Task: estimate the HSE06 hybrid DFT result for BiTeSe3 (space group P2_1/m, no. 11) (at a pressure of 1.5 GPa).
Answer: calculated band gap E_g 0.00 eV

Task: estimate the HSEsol result for Heusler Ni2CuSn (+1.5% [110]/[001] shear strain).
Answer: calculated band gap E_g 0.00 eV

Task: estimate the r2SCAN meta-GGA result for Ni4AgPdSn8 (space group C2/m, no. 12) (-3% biaxial strain parallel to (001)).
Answer: calculated band gap E_g 0.00 eV

Task: estimate the HSE06 hybrid DFT result for zircon-type LuVO4 (space group I41/amd) (+3% biaxial strain in the (001) plane, other dimensions held).
Answer: calculated band gap E_g 4.56 eV
Experimentally, unstrained LuVO4 (I41/amd) has a band gap of 3.76 eV (optical absorption).

Q: What does r2SCAN meta-GGA give for ordered Sn0.5Ge0.5Pb2 (space group P-3m1, no. 164) (at a pressure of 3 GPa)?
A: The calculated band gap E_g is 0.00 eV.

Task: estimate the GLLB-SC result for Pb4GeS5 (space group I4, no. 79).
Answer: calculated band gap E_g 1.34 eV

Task: estimate the HSE12s+SOC result for La2Ru2GaSi (space group P4mm) (on the lattice of La2Ru2SnSi).
Answer: calculated band gap E_g 0.00 eV

Task: estimate the r2SCAN meta-GGA result for LaYCu2Si2 (space group P-3m1).
Answer: calculated band gap E_g 0.00 eV

Task: estimate the WC result for Fe2In3 (space group P-3m1, no. 164) (+2% (0001) biaxial strain, out-of-plane dimension fixed).
Answer: calculated band gap E_g 0.00 eV

Task: estimate the optB86b-vdW result for WPtNi4Si6 (space group P4mm, no. 99).
Answer: calculated band gap E_g 0.00 eV

Q: What does HSE06+D3 give for C7H8N4S (space group P2_1, no. 4) (at a pressure of 2 GPa)?
A: The calculated band gap E_g is 3.35 eV.

Task: estimate the DFT (PBEsol) result for PdHg2 (space group C2/m, no. 12).
Answer: calculated band gap E_g 0.00 eV

Q: What does DD-r²SCANH give for PbB2ZrO6 (space group R-3, no. 148)?
A: The calculated band gap E_g is 6.36 eV.

Task: estimate the HSE06 hybrid DFT result for a sheet of MoTe2.
Answer: calculated band gap E_g 0.00 eV

Q: What does PBEsol+D3 give for C3H12InN (space group R3m)?
A: The calculated band gap E_g is 4.75 eV.

Q: What does rev-vdW-DF2 give for TiPt2SSe5 (space group P3m1, no. 156) (+3% (0001) biaxial strain, out-of-plane dimension fixed)?
A: The calculated band gap E_g is 0.00 eV.

Task: estimate the DFT (PBEsol) result for TiNiSi-type MnCoSi.
Answer: calculated band gap E_g 0.00 eV

Task: estimate the HSE06 hybrid DFT result for Na6SnS4 (space group P6_3mc, no. 186).
Answer: calculated band gap E_g 1.73 eV

Task: estimate the DFT (PBEsol) result for Fe3Co3Pd2 (space group P4mm, no. 99) (at a pressure of 12 GPa).
Answer: calculated band gap E_g 0.00 eV

Q: What does HISS give for Pt3SSe3Te2 (space group Cm, no. 8) (+2% biaxial strain parallel to (001))?
A: The calculated band gap E_g is 0.00 eV.

Q: What does PBEsol+DMFT give for Pt2CoNiAl4 (space group P4mm)?
A: The calculated band gap E_g is 0.00 eV.

Task: estimate the PBEsol+DMFT result for ZrCoPtAl (space group F-43m) (on the lattice of TiCoPtAl).
Answer: calculated band gap E_g 0.00 eV

Q: What does r2SCAN meta-GGA give for IrPdNi4Ge4Si2 (space group I4mm, no. 107) (+2.4% biaxial strain parallel to (100))?
A: The calculated band gap E_g is 0.00 eV.

Q: What does r2SCAN meta-GGA give for Co3Rh3Pt2 (space group Pmm2, no. 25)?
A: The calculated band gap E_g is 0.00 eV.

Task: estimate the r²SCAN-L result for Cr3B4 (space group Immm, no. 71) (at a pressure of 4 GPa).
Answer: calculated band gap E_g 0.00 eV
Experimentally, Cr3B4 (Immm) at ambient pressure has a band gap of 0 eV (metallic, no gap).

Task: estimate the GW (G0W0@r²SCAN) result for NOBr (space group Pnma).
Answer: calculated band gap E_g 2.45 eV

Q: What does SOGGA11-X give for LaY3Ge2Mo2O16 (space group C2, no. 5)?
A: The calculated band gap E_g is 5.84 eV.

Task: estimate the HSE06 hybrid DFT result for Al4N2AsSb (space group Pmm2, no. 25) (-1% biaxial strain parallel to (100)).
Answer: calculated band gap E_g 0.00 eV

Task: estimate the r²SCAN-L result for VNb2S3Se3 (space group P3m1).
Answer: calculated band gap E_g 0.00 eV

Task: estimate the DFT-LDA result for AuAlSe2 (space group I-42d, no. 122).
Answer: calculated band gap E_g 0.00 eV

Q: What does DFT (PBEsol) give for Cu2HgSiS4 (space group I-42m, no. 121)?
A: The calculated band gap E_g is 0.50 eV.

Q: What does BEEF-vdW give for NbRuCo (space group P63/mmc)?
A: The calculated band gap E_g is 0.00 eV.